Simulation summary

Task: estimate the r²SCAN0 result for orthorhombic LaGaO3 (Pnma) (on the r2SCAN structure).
Answer: theoretical energy gap 6.68 eV
Experimentally, it has a band gap of 4.4 eV (orthorhombic perovskite).

Q: What does HSE06+D3 give for beta-CdTeO3 (Pnma)?
A: The lattice constant a is 7.358 Å, the cell length b is 14.388 Å and the c lattice constant is 10.954 Å.
Measurements on it find a = 7.458, b = 14.522, c = 11.046 Å (293 K, diffraction, on the paper's own axes).

Task: estimate the MS2 result for lithium calcium hexafluoroaluminate (LiCAF).
Answer: second-order elastic constant C33 110 GPa, second-order elastic constant C44 51.7 GPa and second-order elastic constant C66 38.8 GPa

Task: estimate the DD-r²SCANH result for RbTbSe2 (R-3m) (on the r2SCAN+rVV10 structure) (remark: 4f levels left out).
Answer: theoretical energy gap 3.33 eV